DFT results

Ba2BeN2 [C2/m, No. 12] by HSE06 → calculated least direct gap 1.74 eV
BaIr2O6 [P-31m, No. 162] by HSE06 → calculated least direct gap 1.38 eV
ferric titanate (Fe2TiO5) [Cc, No. 9] by HSE06 → calculated least direct gap 3.46 eV, density 4.84 g/cm³, energy above competing phases 65 meV/atom; vs lab value: Fe2TiO5 (pseudobrookite, Cmcm): density 4.39 g/cm³; Fe2TiO5 (alloy, Cmcm): smallest direct gap 2.16 eV (diffuse reflectance)
CoRh2Te4 [Fd-3m, No. 227] by HSE06 → calculated least direct gap 0.75 eV
Mn2Sc2O7 [Fd-3m, No. 227] by HSE06 → calculated least direct gap 3.03 eV, density 4.75 g/cm³, energy above competing phases -28 meV/atom
CoCrF7 [P1] by r2SCAN+U+rVV10 → calculated least direct gap 1.24 eV
ZrRuO4 [I41md, No. 109] by HSE06 → calculated least direct gap 1.79 eV
spinel Y2MgS4 by r²SCAN → calculated least direct gap 2.27 eV
KSb3S6 [C2/c, No. 15] by r²SCAN → calculated least direct gap 0.24 eV
Cs2KAs [F-43m, No. 216] by HSE06 → calculated least direct gap 1.61 eV
LiCa2CuSeS2 [R3m] by HSE06 → calculated least direct gap 3.09 eV
Fe18O27·2H2O [C2] by r2SCAN+U+rVV10 → calculated least direct gap 2.34 eV
Ba3Mn4Zn3As4Te4 [I-4m2, No. 119] by HSE06 → calculated least direct gap 1.22 eV, calculated band gap with spin-orbit coupling 1.13 eV
MgZnBeS3 [Pna21] by r2SCAN+rVV10 → calculated least direct gap 3.90 eV
Al2VSe4 [P-3m1, No. 164] by HSE06 → calculated least direct gap 1.85 eV
Co2O(PO4) [C2/c, No. 15] by HSE06 → calculated least direct gap 2.36 eV, density 4.40 g/cm³
Cs2MnTe2 [Ibam, No. 72] by HSE06 → calculated least direct gap 3.35 eV
Cu2Hg2SiSe5 [Cc, No. 9] by r2SCAN+rVV10 → calculated least direct gap 0.29 eV
NbNSe [Pmmn] by HSE06 → calculated least direct gap 0.05 eV, calculated band gap with spin-orbit coupling 0.00 eV
orthorhombic FeAlO3 by r2SCAN+U → calculated least direct gap 2.74 eV
NbMoO4 [Pca21] by r2SCAN+U → calculated least direct gap 0.87 eV
Zn3Sb2As4 [P21/c, No. 14] by r²SCAN → calculated least direct gap 0.42 eV
MgTaO3 [P21/c] by r²SCAN → calculated least direct gap 0.88 eV
TiMoCo2Ge2 [P-4m2, No. 115] by HSE06 → calculated least direct gap 1.59 eV
CsCe(CO3)2 [C2/c] by HSE06 → calculated least direct gap 4.48 eV
Li4Mn(PO4)P [P-421m, No. 113] by HSE06 → calculated least direct gap 2.91 eV, density 2.65 g/cm³, energy above competing phases 29 meV/atom
Sc2BC2F [Pnma] by HSE06 → calculated least direct gap 1.19 eV
ordered CaMg0.5Zn0.5AsCl [P21/m, No. 11] by HSE06 → calculated least direct gap 1.97 eV, density 3.08 g/cm³, energy above competing phases 18 meV/atom
Na2NiH6 [Fm-3m] by r2SCANh → calculated least direct gap 4.85 eV, density 2.12 g/cm³, energy above competing phases -33 meV/atom
K2CoO3 [Cmme, No. 67] by HSE06 → calculated least direct gap 3.06 eV
AgMg2Ga2NOF12 [Cm, No. 8] by HSE06 → calculated least direct gap 3.16 eV, calculated band gap with spin-orbit coupling 3.02 eV
Hg2Te [Cmcm] by r2SCAN+rVV10 → calculated least direct gap 0.67 eV